DFT results

Compound	Symmetry	Case	measured	Theory	Cell volume per atom [A^3/atom]
monoclinic SnSi3	Cm	(001) in-plane biaxial strain of +1.5%	-	HSE06	23.8
zinc-blende boron phosphide	F-43m	under uniaxial strain of -0.8% in the [001] direction	unstrained BP (F-43m): volume 11.68 Å³/atom (diffraction)	HSE06	11.5
WMoPt4	P4/mmm	+2.4% uniaxial strain along [001]	-	SevenNet-l3i5 (machine-learned potential)	15.8
CaCdSi	P63/mmc	-	-	PET-OMat-S (machine-learned potential)	23.5
orthorhombic NiBiTe	Pmn21	-	-	LDA	21.9
orthorhombic CsAuMgTe2	Cmme	(010) in-plane biaxial strain of -1.5%	-	SevenNet-0 (machine-learned potential)	38.0
hexagonal Ti2WCu6	P6/mmm	-	-	PBEsol	12.7
trigonal Cu3AlNi2	P3m1	-	-	PET-OMat-S (machine-learned potential)	11.9
hexagonal K2NaBi	P63/mmc	(0001) in-plane biaxial strain of -2%	-	r2SCAN	38.4
orthorhombic Hg4CdSe2Te3	Imm2	(010) in-plane biaxial strain of -1%	-	PET-OMat-S (machine-learned potential)	33.8
tetragonal RbLiCaTe2	I-4m2	-	-	PBEsol	35.5
orthorhombic HfTiVN3	Imm2	-	-	PET-OMat-S (machine-learned potential)	10.2